| Crystal | Symmetry | System | observed | Functional | Atomic volume [Å³ per atom] |
|---|---|---|---|---|---|
| FeCo2NiSi8 | P4/mmm | at 4 GPa | - | PET-MAD-S 1.6 (machine-learned potential) | 12.3 |
| ferroelectric sodium nitrite | - | +0.8% uniaxial strain along [010] | unstrained NaNO2 (Imm2): volume 13.92 Å³/atom (diffraction) | PBE | 14.0 |
| Pb6SeTe5 | C2/m | - | - | GFN1-xTB (tight binding) | 29.3 |
| ZnNi2O4 spinel | - | spins ferromagnetic | - | PBE | 10.1 |